[HSE06] CsInO2 [P63/mmc]: calculated largest gap near EF = 3.614 eV, calculated electronic gap between occupied and empty levels = 3.614 eV
[PBE] HfZrO4 [P-4m2, #115], fluorine incorporated on the oxygen sublattice (F_O) (next to 2 Zr), 25% F doping (remark: doubtful): calculated largest gap near EF = 3.538 eV
[r2SCAN] HgZnS2 [P3m1, #156]: calculated largest gap near EF = 0.809 eV, calculated electronic gap between occupied and empty levels = 0.809 eV
[MS2] Cd3MgS2Se2 [Cmm2, #35], neutral interstitial cadmium (Cd_i), 32-atom host supercell: calculated largest gap near EF = 1.073 eV, calculated electronic gap between occupied and empty levels = 0.927 eV
[HSE06] wurtzite ZnSe, antimony incorporated on the selenium sublattice (Sb_Se), +2% (0001) epitaxial strain, dopant fraction 1/18: calculated largest gap near EF = 1.520 eV, calculated electronic gap between occupied and empty levels = 0.302 eV, total spin magnetic moment of the cell = 1 Bohr magnetons, maximum site-projected spin moment = 0.241 Bohr magnetons; vs measured: undoped ZnSe (wurtzite, P63mc): band gap = 2.8 eV (300 K, direct)
[HSE06@PBE] BN [P-6m2, #187], (0001) biaxial strain, ε∥ = -3%: calculated largest gap near EF = 5.790 eV, calculated electronic gap between occupied and empty levels = 5.790 eV; vs measured: unstrained BN (P-6m2): optical gap = 6.04 eV (deep-UV cryogenic micro-photoluminescence of the exciton)
[BLYP] HfSiO4 [I41/amd, #141], niobium incorporated on the hafnium sublattice (Nb_Hf), 1 in every 6 substituted: calculated largest gap near EF = 3.253 eV, calculated electronic gap between occupied and empty levels = 0.748 eV; vs measured: undoped HfSiO4 (amorphous): band gap = 6.0 eV
[HSE06@PBE] Si2GeO6 [C2], Sb substituting for Ge, 1 in 4: calculated largest gap near EF = 2.322 eV, calculated electronic gap between occupied and empty levels = 1.688 eV, total spin magnetic moment of the cell = 1 Bohr magnetons, maximum site-projected spin moment = 0.216 Bohr magnetons
[PBEsol] Na2Te [Fm-3m]: calculated largest gap near EF = 2.033 eV, calculated electronic gap between occupied and empty levels = 2.033 eV
[optB88-vdW] Mg2HgZnO4 [Amm2, #38], neutral zinc antisite on the mercury site (Zn_Hg), 32-atom host supercell: calculated largest gap near EF = 0.943 eV, calculated electronic gap between occupied and empty levels = 0.943 eV
[HSE06] cubic CaZrO3 [Pm-3m, #221], niobium incorporated on the zirconium sublattice (Nb_Zr), 12.5% Nb doping: calculated largest gap near EF = 4.141 eV, calculated electronic gap between occupied and empty levels = 0.000 eV
[PBE+D3] SnGeSe4 [I-4, #82]: calculated largest gap near EF = 1.258 eV, calculated electronic gap between occupied and empty levels = 1.258 eV